DFT results

C₂₂H₁₄N₂ in P2₁/c | r²SCAN+D3(BJ) | volume per atom: 9 Å^3/atom; vs lab value: volume 9.59 Å³/atom (293 K, diffraction)
Nb2SnTe6 in C2/m | rVV10 | volume per atom: 30 Å^3/atom
PbS in R3m | r2SCAN | volume per atom: 32 Å^3/atom; vs lab value: PbS (Fm-3m): volume 26.15 Å³/atom (diffraction)
ScSF in P6₃/mmc | PET-OMat-S (machine-learned potential) | volume per atom: 15 Å^3/atom
Hf₃AuN in Pm3̄m, -2% biaxial strain in the (110) plane | rVV10 | volume per atom: 17 Å^3/atom
ZrAs₂O₆F₂ in P3̄m1 | SevenNet-0+D3(BJ) (machine-learned potential) | volume per atom: 16 Å^3/atom
Sc3Au4 in I4/mmm | HSE03 | volume per atom: 20 Å^3/atom
PbCd₃S₃Se in R3m | PET-OMAD-S (machine-learned potential) | volume per atom: 28 Å^3/atom